{"compound": "intermetallic Er2Rh3Zn", "space_group": "No. 164", "method": "PBEsol", "cell volume per atom [Å3/atom]": 16.7}
{"compound": "MoRhP (molybdenum rhodium phosphide)", "space_group": "No. 189", "method": "PBE", "ρ [g/cm³]": 9.22, "energy above the convex hull of competing phases [meV atom⁻¹]": 22, "cohesive energy [eV/atom]": 5.77, "density of states at the Fermi level [per eV per atom]": 0.43}
{"compound": "CoMnVO5", "space_group": "C2/c", "method": "r²SCAN+U", "enthalpy of formation [eV/atom]": -1.99}
{"compound": "Cu3MgScS4 (copper magnesium scandium sulfide)", "space_group": "No. 215", "method": "r2SCAN", "cell volume per atom [Å3/atom]": 19.2}
{"compound": "palladium dichloride", "space_group": "No. 51", "lab value": "PdCl2 (phase not stated): formation enthalpy = -171.5 kJ/mol (298 K)", "method": "PBE", "enthalpy of formation [eV/atom]": -0.53}
{"compound": "ZnGeAs2", "space_group": "P-4m2", "lab value": "ZnGeAs2 (I-42d): volume = 22.40 Å³/atom (diffraction)", "method": "rev-vdW-DF2", "cell volume per atom [Å3/atom]": 23.0}
{"compound": "Li6 Ni13 O32 Si6", "space_group": "No. 12", "method": "r²SCAN+U", "density of states at the Fermi level [per eV per atom]": 0.28}
{"compound": "C1 N4 Th2", "space_group": "No. 164", "method": "HSE06", "theoretical smallest direct band-gap energy E_g,dir [eV]": 3.14}
{"compound": "FeZrO3F2", "space_group": "C2/c", "system": "double counting: following, kelvin: 600", "method": "PBEsol+DMFT at 600 K", "share of the density of states projected onto magnetic ions at the poorer edge of that gap [%]": 43}
{"compound": "Al1 I1 Se1", "space_group": "No. 11", "method": "r²SCAN+rVV10", "remark": "the crystal is unstable", "energy required to liberate iodine as a solid [eV per I atom]": 0.98}
{"compound": "Be2 Ga2 Se1 Te4", "space_group": "No. 5", "method": "r2SCAN", "total magnetic moment per atom [μ_B/atom]": 0.00}
{"compound": "benitoite-type KMgP3O9", "lab value": "volume = 13.19 Å³/atom (diffraction)", "method": "r²SCAN0", "cell volume per atom [Å3/atom]": 13.1}